Calculated properties

sodium chlorate in P2_13, cubic
functional: PBE
mean atomic volume: 15.1 Å³ per atom
experiment: volume = 14.12 Å³/atom (diffraction)

Sr2SnS3F2 in Pnma, orthorhombic
functional: B3LYP
mean atomic volume: 22.1 Å³ per atom
experiment: volume = 20.79 Å³/atom (diffraction)

thio-LISICON Li4GeS4
functional: PBE
ΔE_f: -1.08 eV atom⁻¹

zirconium silicon sulfide in P4/nmm, tetragonal
functional: OFR2
longitudinal acoustic velocity (v_L): 7.36 km s⁻¹
transverse acoustic velocity: 4.44 km s⁻¹
Debye temperature: 568 K

tetragonal thallium monosulfide in I4/mcm, tetragonal
functional: r2SCAN+D4
unit-cell parameter a: 7.921 Å
c lattice constant: 6.953 Å
experiment: a = 7.79, c = 6.8 Å (TlSe type (B37), tetragonal, X-ray diffraction)

rock-salt niobium(IV) carbide
functional: optB86b-vdW
mean atomic volume: 11.2 Å³ per atom
experiment: volume = 11.16 Å³/atom (diffraction)

ScOs2 in P6_3/mmc, hexagonal
functional: vdW-DF-cx
unit-cell parameter a: 5.175 Å
c lattice constant: 8.458 Å
experiment: a = 5.179, c = 8.484 Å (C14)

CsCl-type TmAu in Pm-3m, cubic
functional: PBE+D3
unit-cell parameter a: 3.507 Å
experiment: a = 3.516 Å (CsCl type, 298 K)